Crystal & Symmetry & System & experiment & Method & Remark & Result \\
\hline
NbRuCo & P63/mmc & (10-10) surface, 14.5 Å film & - & GGA-PBEsol & - & surface energy 2.78 J/m² \\
K4TlInCl6 & C2/m & - & - & r²SCAN & doubtful & mean electron mass 1.09 electron masses \\
ordered Cd0.2Hg0.8Te & Imm2 & - & Cd0.2Hg0.8Te (alloy, F-43m): band gap = 0.15 eV (295 K, standard empirical value) & HISS & - & calculated smallest direct gap 0.464 eV \\
ScGaAl & Pnma & - & - & r²SCAN & - & calculated band gap 0.00 eV \\
Ti5VRh6 & Immm & (001) face, 12.1 Å slab & - & r²SCAN & - & mean distance to the nearest neighbour 2.570 Å; distance between the film's outermost nuclei 10.53 Å; shortest distance between two atoms 2.476 Å \\
CaScNi2Al4 & Amm2 & Cd replacing Ca, 1 in every 4 substituted & - & LDA & doubtful: it includes the strain energy of another functional's geometry & substitution energy 0.76 eV \\
ZrTi3Mn2 & P4/mmm & Co substituting for Mn, 25% Co & - & optB88-vdW & - & density of states within about 0.4 eV of the Fermi level 1.034 states/eV per atom \\
La5Pt2Sn & Fmmm & neutral La-on-Pt antisite (site 1 of 2), periodic cell with 32 atoms & - & r²SCAN & - & density of states within about 0.4 eV of the Fermi level 0.968 states/eV per atom \\
MoSTe & P3m1 & Se replacing S (site 1 of 3), 1 in every 12 substituted & - & rVV10 & - & substitution energy 0.41 eV \\
C14 Laves phase Na2Ba & P6_3/mmc & - & - & HSE06 & - & density of states within about 0.4 eV of the Fermi level 0.711 states/eV per atom \\
Bi2Sb4SeTe8 & Cm & atomically thin sheet, 1 ML & - & rev-vdW-DF2 & - & mean electron mass 0.10 electron masses \\
Sb3Te2Se2 & C2/m & (001) face, 14.3 Å slab & - & GGA-PBEsol & - & surface energy 0.21 J/m² \\
TaRh5Ga4 & P4/mmm & - & - & HSEsol & - & density of states within about 0.4 eV of the Fermi level 0.247 states/eV per atom \\
Mn8Co & I4/mmm & (100) face, 11.0 Å slab & - & SevenNet-0 (machine-learned potential) & - & surface energy 2.52 J/m² \\
Co5Te6 & - & thin film exposing the (10-11) face, thickness ~11 Å, Se replacing the outermost Te atoms & - & HSE06 & - & work function 4.94 eV \\
Fe2PdNi6 & C2/m & (001) surface, 21.4 Å film & - & LDA & - & work function 4.49 eV \\